DFT results

Ar2Hg (P-3m1) by r²SCAN+D4 -> E$_f$ 0.0 eV per atom
LaRhP (P$\bar{6}$m2) by PBEsol -> E$_f$ -1.2 eV per atom
KZr$_3$AsS$_4$ (P2/m) by r²SCAN+rVV10 -> solar absorptance α$_s$ (flat surface) 66 %, localized surface plasmon resonance quality factor −ε$_1$/ε$_2$ at 633 nm 0.00, power reflection coefficient at 633 nm 12 %, daylight transmittance at a film thickness of 10 nm 74 %, polarization contrast in reflectance at 633 nm 4 points, ratio of the second-largest to the largest principal plasma energy 0.92
Tl$_2$GeAs$_2$ (Ibam) by HSE06 -> computed bandgap 0.0 eV
KScTe$_2$ (R$\bar{3}$m) by PBEsol -> electronic contribution to the dielectric constant 8.54, lowest optical phonon frequency at Γ 93 1/cm, maximum phonon frequency ω$_{max}$ at Γ (with NAC) 245 1/cm, largest principal Born effective charge of Sc 4.74 e, highest principal index of refraction 3.15
Cd$_5$Se$_4$I$_2$ (P$\bar{4}$m2), start: r²SCAN by G0W0@r²SCAN -> lowest direct E$_g$^QP (G0W0 from r2SCAN) 2.28 eV, smallest vertical gap minus band gap by single-shot GW on r2SCAN orbitals 0.00 eV
RbLuSn$_2$O$_6$ (C2/m) by r²SCAN+rVV10 -> net magnetization 0.0 μ_B/atom
LiIr$_3$ (Imm2) by phonons alone in PBEsol, at 300 K -> electron MFP at 300 K 5.8 nm
BeTiO3 (Cc) by r2SCAN -> cell volume per atom 12 Å³ per atom
CsAgMgTe2 (P21/c) by r²SCAN+rVV10 -> E$_f$ -0.9 eV per atom
Sr2CdAs2 (Cmc21) by HSE06 -> cell volume per atom 29 Å³ per atom; vs measured: volume = 28.52 Å³/atom (150 K, diffraction)
RaCaRh$_2$H$_6$ (Fm$\bar{3}$m) by r2SCAN -> D$_{calc}$ 7.04 g/cc, energy relative to the most stable decomposition products 125 meV/atom, E$_{coh}$ per atom 3.30 eV per atom, DOS at the Fermi level 0.20 per eV per atom
SnSiTe$_5$ (I$\bar{4}$) by r2SCAN -> cell volume per atom 32 Å³ per atom
Cu$_2$PtBr$_6$ (P$\bar{3}$1m) by r²SCAN+rVV10 -> D$_{calc}$ 6.56 g/cc, energy relative to the most stable decomposition products 61 meV/atom, E$_{coh}$ per atom 2.90 eV per atom
ZrSeS (P3m1) by r2SCAN -> electron density-of-states effective mass 2.22 m0, m*$_e$ along the lightest axis 0.53 m0, largest principal value of the conduction-band effective mass tensor 2.26 m0, CB to CB+1 separation ΔE at the CBM k-point 2.16 eV, hole density-of-states effective mass 1.20 m0, smallest principal effective mass of holes 0.28 m0
Li$_2$MgGeSe$_4$ (I$\bar{4}$) by r2SCAN -> highest Γ-point phonon frequency without LO–TO splitting 354 1/cm, dominant Raman peak position (120–400 cm⁻¹ window) 206 1/cm, scattering efficiency S of the strongest band at Raman shifts from 120 to 400 cm⁻¹ 1237.4 10⁻⁹ per cm and steradian, differential Raman cross-section per unit volume summed over all non-LO lines between 120 and 400 cm⁻¹ 1796.0 10⁻⁹ per cm and steradian, integrated intensity of the strongest Raman peak between 120 and 400 cm⁻¹ relative to the whole spectrum 46 %
Li$_2$SiO$_3$ (Cmc2$_1$) by r2SCAN -> cell volume per atom 10 Å³ per atom; vs measured: volume = 9.83 Å³/atom (298 K, diffraction)
LiBaAgS$_2$ (P3m1) by r²SCAN+rVV10 -> cell volume per atom 23 Å³ per atom
Sc$_2$GeB$_2$ (P$\bar{6}$m2) by r2SCAN -> cell volume per atom 14 Å³ per atom
EuNbN$_2$ (R$\bar{3}$m) by r2SCAN -> rigidity modulus 129.5 GPa, E 322 GPa
SrPtBi (Pnma) by r²SCAN+rVV10 -> computed bandgap 0.0 eV
La$_4$BiO$_4$(SO$_4$)(OH)S$_2$ (Cc) by r2SCAN -> cell volume per atom 17 Å³ per atom
RbAu$_3$Te$_2$ (P$\bar{3}$m1) by r²SCAN, of the electrons alone, at long wavelengths -> refractive index anisotropy (Δn) 0.155, index of refraction (n) 2.655
BaSiO$_3$ (Cmc2$_1$) by r²SCAN+rVV10 -> computed bandgap 4.8 eV